Cd(OH)Cl (cadmium chloride hydroxide) (space group P-3m1) was studied in r2SCAN+rVV10, where its CB to CB+1 separation ΔE at the CBM k-point equals 2.41 eV, its minimum splitting between the top two valence bands near the VBM equals 0.00 eV, its hole effective mass in the lightest direction equals 1.49 m_0, its m_h* along the heaviest direction equals 10.08 m_0, its splitting between the spin-up and spin-down valence band maxima equals 0.00 eV and its splitting between the top two valence bands at the VBM equals 0.00 eV. Within r2SCAN+rVV10, Ba2La8Al2Sb2O3 (space group P4/mmm) is found to have a volumetric mass density of 6.01 g/cm^3, an E_hull (compound itself excluded from the hull) of 13 meV per atom, a cohesive energy of 5.14 eV per atom and an electronic DOS g(E_F) of 0.59 per eV per atom. Within r2SCAN+rVV10, against HSE06's band edges, interstitial H in orthorhombic PdS2 (space group Pbca) is found to have a depth ΔE of the deepest defect level from the closer of E_c and E_v of 0.39 eV, a donor ionization energy of 0.47 eV, an acceptor ionization energy ΔE_A from the valence band edge of 0.39 eV and a formation energy of interstitial H⁺ with the Fermi level at the valence band maximum of 1.07 eV. Within r2SCAN+rVV10, 3R-niobium diselenide is found to have a formation enthalpy of -1.01 eV per atom. K5CuSb2 (space group R-3m) was studied in hybrid DFT (HSE06), where its calculated smallest direct gap equals 1.66 eV and its calculated E_g (with SOC) equals 1.34 eV. Ba10Sr6La4Cu5O10N10 (space group Immm) was studied in DFT (PBEsol), where its modulus of rigidity (G) equals 36 GPa and its modulus of elasticity equals 94 GPa. Within DFT (r2SCAN), a (010)-oriented surface of TiNi2Pt (space group Cmcm) (nonmagnetic calculation) is found to have a γ_surf of 2.41 J/m^2. Within DFT (r2SCAN), Cd31CmPTe23S8 (space group Cm) (remark: the magnetic order is undecided) is found to have a maximum local magnetic moment of 6.69 μB, a magnetic polarization J of 0.04 T and a min(E_non-FM) − E_FM of 0.0 meV per magnetic atom. orthorhombic calcium tin oxide was studied in DFT (r2SCAN), where its formation enthalpy equals -2.50 eV per atom. Within DFT (r2SCAN), Hg2ReO5 (space group P21/c) is found to have a formation enthalpy of -1.18 eV per atom. La2CeYTi2O10 (space group Pmn21) was studied in DFT (r2SCAN) (remark: the magnetic order is undecided), where its maximum local magnetic moment equals 0.92 μB, its magnetic polarization J equals 0.05 T and its min(E_non-FM) − E_FM equals 0.0 meV per magnetic atom. Within r2SCAN+rVV10, TaS3 (tantalum trisulfide) (space group P21/m) (nonmagnetic calculation) is found to have an atomic volume of 18.7 Å³/atom. In the lab, TaS3 (C2/m) shows a volume of 19.46 Å³/atom (293 K, diffraction). Within r2SCAN+rVV10, NbMo4As4 (space group I4/m) is found to have a formation enthalpy of -0.42 eV per atom. Within HSEsol, PbIn15Se8S16 (space group Pm) is found to have a calculated E_gap of 1.22 eV. HgB18As4P16 (space group P-42m) was studied in hybrid DFT (HSE06), where its calculated E_gap equals 0.81 eV. Within DFT (r2SCAN), Sc2B2Bi (space group P-6m2) is found to have a net spin moment of 0.00 μB per atom. Within r2SCAN+rVV10, a (001)-oriented surface of Ga2AlP3HCl (space group C2/m) is found to have a semi-local DFT ionization potential (IP) of 7.25 eV and a CBM depth below vacuum (semi-local functional) of 5.43 eV. Within r2SCANh, Ca5Ge2Te2 (space group Cmce) is found to have a formation enthalpy of -1.31 eV per atom. Ca3ZnMnO6 (space group R-3c) was studied in DFT (r2SCAN), where its incompressibility equals 137 GPa. Within r2SCAN+U, La16Ni8O33 (space group P-4) is found to have an incompressibility of 133 GPa. Within DFT (r2SCAN), Ca7Pb2Ge7F48 (space group P1) is found to have a volumetric mass density of 3.76 g/cm^3, an E_hull (compound itself excluded from the hull) of 8 meV per atom and a cohesive energy of 4.57 eV per atom. Within DFT (r2SCAN), Ni8Cu3Ga4Sn2Ge2 (space group R-3m) is found to have an atomic volume of 13.6 Å³/atom. Within DFT (r2SCAN), a (211)-oriented surface of NbV3C2 (space group Imma) is found to have an electron work function of 3.45 eV. Within DFT (r2SCAN), MnTh2N3 (space group Immm) is found to have an incompressibility of 203 GPa.